Computed values

tetragonal BaScSn (space group P4/nmm, tetragonal) was studied in r2SCAN+rVV10, where its volume equals 34 Å³ per atom. As measured, CoTe2 (Pnnm) has a volume of 21.60 Å³/atom (diffraction). CoTe2 (space group Pa-3) was studied in r2SCAN+rVV10, where its volume equals 21 Å³ per atom. hexagonal ZrWC2 (space group P6_3/mmc, hexagonal) was studied in r²SCAN, where its volume equals 11 Å³ per atom. Experiment gives NaLaMgWO6 (C2/m) a volume of 12.05 Å³/atom (diffraction). Within r2SCAN+U, doubly ordered perovskite NaLaMgWO6 (space group P2_1, monoclinic) is found to have a volume of 12 Å³ per atom. AgBi16Zr15O56 (space group P1) was studied in r²SCAN, where its volume equals 15 Å³ per atom. cubic antiperovskite lithium oxychloride was studied in r²SCAN, where its volume equals 11 Å³ per atom. AgBi2Te4 (space group C2/m) was studied in r²SCAN, where its volume equals 33 Å³ per atom. Mo2AlC (space group P-6m2) was studied in r²SCAN, where its volume equals 13 Å³ per atom. monoclinic Na2CuVO4 (space group Pc, monoclinic) was studied in r²SCAN, where its volume equals 13 Å³ per atom. Nd2Ir2O7 (space group Cmc21) was studied in r²SCAN, where its volume equals 13 Å³ per atom. Within r2SCAN+rVV10, KTa5Ru4Se2 (space group P4/mmm) is found to have a volume of 17 Å³ per atom. monoclinic MgZnBe2Te4 (space group P2_1, monoclinic) was studied in r²SCAN, where its volume equals 27 Å³ per atom. Within r2SCANh, orthorhombic InAlN2 (space group Pmc2_1, orthorhombic) is found to have a volume of 13 Å³ per atom. CuV4S8 (space group F-43m) (no spin) was studied in r²SCAN, where its volume equals 17 Å³ per atom. tetragonal Ca3Pd4Pb13 (space group P4_2/mmc, tetragonal) was studied in r²SCAN, where its volume equals 27 Å³ per atom. Within r²SCAN, trigonal Li2Y2Zr5N8 (space group P-3m1, trigonal) is found to have a volume of 12 Å³ per atom.